Simulation summary

ZrBrCl (R3m, No. 160), 2D sheet, number of layers: 1; HSE06+D3(BJ); calculated lowest direct bandgap: 2.145 eV; harmonic mean of the directional hole effective masses: 0.406 mₑ
Zr-Au-Ga compound ZrAuGa (F4̄3m, No. 216); DFT-r2SCAN; calculated lowest direct bandgap: 0.884 eV
scandium bismuth selenide ScBiSe₃ (P2₁/m, No. 11), (010) surface, 7.9 Å thick film; DFT-HSE06; calculated lowest direct bandgap: 2.146 eV
NbOBr₂ (P1̄, No. 2), 2D sheet, 2 monolayers; HSE06+D3(BJ); calculated lowest direct bandgap: 2.001 eV
Fr₅HF₄ (I4/m, No. 87); HISS; calculated lowest direct bandgap: 4.781 eV
cesium potassium sodium telluride CsKNa₂Te₂ (P3̄m1, No. 164); HSE12; calculated lowest direct bandgap: 2.980 eV
(010) Zn₃Be₂SSe₄ surface (Cm, No. 8), 7.6 Å thick film; HISS; calculated lowest direct bandgap: 4.041 eV
silver indium telluride AgInTe₂ (Pna2₁, No. 33), (010) surface, 4.5 Å thick film; N12-SX; calculated lowest direct bandgap: 2.482 eV; vs experimental value: bulk AgInTe2 (I-42d): smallest direct gap 1.12 eV (300 K, absorption)
lanthanum tantalum oxide LaTaO₄ (I4₁/a, No. 88); DFT-HSE06; calculated lowest direct bandgap: 6.436 eV
(101̄0) K₂CsAt₃ surface (P3̄m1, No. 164), 9.0 Å thick film; MS-PBEl; calculated lowest direct bandgap: 2.789 eV
(100) Ga₅As₄Sb surface (I4̄, No. 82), 9.1 Å thick film; DFT-HSE06; calculated lowest direct bandgap: 1.525 eV
(100) HgCd₂SSe₂ surface (I4̄m2, No. 119), 8.5 Å thick film; DFT-HSE06; calculated lowest direct bandgap: 1.823 eV
In2B2PAs3 (Cm), (010) surface, 3.7 Å film; DFT-HSE06; calculated lowest direct bandgap: 1.885 eV
(110) chalcopyrite GaInSb₂ surface, 13.4 Å thick film; DFT-PBEsol; calculated lowest direct bandgap: 0.580 eV; vs experimental value: bulk Ga0.5In0.5Sb (alloy, F-43m): band gap 0.34 eV
potassium sodium niobium oxide K₂NaNbO₄ (I4̄, No. 82), (100) surface, 14.3 Å thick film; DFT-HSE06; calculated lowest direct bandgap: 4.666 eV
YMoO3 (Pnma), (100) surface, 5.9 Å film; DFT-PBEsol (remark: not the ground state); calculated lowest direct bandgap: 0.198 eV
Bi₂Sb₄Se₄Te₅ (Cm, No. 8), 2D sheet, 2 monolayers; HISS; calculated lowest direct bandgap: 0.609 eV
TlCdBr3 (Pnma), (010) surface, 6.1 Å film; HISS; calculated lowest direct bandgap: 4.760 eV
ZnSr₂O₂I₂ (I4/mmm, No. 139), 2D sheet, 2 monolayers; HSE06+D3; calculated lowest direct bandgap: 4.109 eV
strontium tungsten oxide SrWO₄ (Cmc2₁, No. 36); HISS; calculated lowest direct bandgap: 4.595 eV
titanium tungsten oxide TiWO₅ (Cm, No. 8), (010) surface, 5.7 Å thick film; DFT-HSE06; calculated lowest direct bandgap: 3.758 eV
mercury zinc selenide HgZnSe₂ (Pna2₁, No. 33), (100) surface, 7.2 Å thick film; DFT-r2SCAN; calculated lowest direct bandgap: 1.401 eV
BeZn2S3 (Imm2), (010) surface, 21.9 Å film; DFT-HSE06; calculated lowest direct bandgap: 4.032 eV
Ga2SSe2 (Cm), (010) surface, 7.5 Å film; DFT-HSE06; calculated lowest direct bandgap: 3.242 eV
Zn₂AgBO₄ (I4̄2m, No. 121); HSE03; calculated lowest direct bandgap: 2.824 eV
Na3Ca2BiO6 (Fddd), (001) surface, 5.0 Å film; DFT-PBEsol; calculated lowest direct bandgap: 1.487 eV
magnesium beryllium sulfide MgBe₂S₃ (Cc, No. 9), (010) surface, 16.4 Å thick film; DFT-HSE06; calculated lowest direct bandgap: 4.281 eV
barium sulfide BaS₃ (Aea2, No. 41); HISS; calculated lowest direct bandgap: 2.652 eV; vs experimental value: BaS3 (P-421m): optical gap 2.6 eV (give or take 0.1, at room temperature, from a Tauc plot of transmittance, on a polycrystalline film)
Ca₂SrBaSb₂O (I4mm, No. 107); HISS; calculated lowest direct bandgap: 1.490 eV
(100) CuBaSeF surface (P4/nmm, No. 129), 6.2 Å thick film; DFT-HSE06; calculated lowest direct bandgap: 2.252 eV; vs experimental value: CuBaSeF (P4/nmm): band gap 3.0 eV (298 K, bulk, undoped)
CdGaNO (Pca21), (110) surface, 8.9 Å film; DFT-r2SCAN; calculated lowest direct bandgap: 1.073 eV
Mo₂TiS₅Se (Cm, No. 8), 2D sheet, number of layers: 1; HSE06+D3(BJ); calculated lowest direct bandgap: 0.639 eV